Calculated properties

Formula, Symmetry, System, Functional, Result, observed
LiInIr4O8, "F-43m, cubic", +2% isotropic strain within the (001) plane, PBEsol, density of states within about 0.4 eV of the Fermi energy 0.365 states/eV per atom, -
hcp Ru, -, -3.6% isotropic strain within the (11-20) plane, EAM (force field), atomic volume 13.3 A^3/atom, unstrained Ru (P63/mmc): volume 13.57 Å³/atom (diffraction)
SiC4, R3m, -1% biaxial strain in the (0001) plane, PBE, length of lattice vector a 2.749 angstrom; unit-cell edge length c 34.24 angstrom; ρ 3.385 g cm⁻³; average nearest-neighbor distance ⟨d_NN⟩ 1.614 angstrom; shortest C nearest-neighbour distance 1.532 angstrom; maximum first-shell C–neighbour separation r_max 1.850 angstrom, -
Ag3Bi2SbSe6, "P-3m1, trigonal", -, r2SCAN, ρ 7.568 g cm⁻³; average nearest-neighbor distance ⟨d_NN⟩ 2.883 angstrom; length of lattice vector a 4.147 angstrom; unit-cell edge length c 19.70 angstrom; average of the 6 shortest interatomic distances from the Se site 2.904 angstrom, -
Ti2HfCN2, Imm2, +0.5% uniaxial strain along [100], PET-MAD-S 1.6 (machine-learned potential), elastic strain energy 0.281 meV atom⁻¹; uniaxial stress (tension positive) 1.784 GPa, -
Ba2AsVO6, "P4/mmm, tetragonal", -, r2SCAN, computed E_gap 0.00 eV, -
PbHgSSe, P3m1, -, HSE06@PBE, computed E_gap 0.95 eV, -
Hf3ZrC4, P4/mmm, on the lattice of Hf3TiC4, PBE, density of states within about 0.2 eV of the Fermi energy 0.138 states/eV per atom, -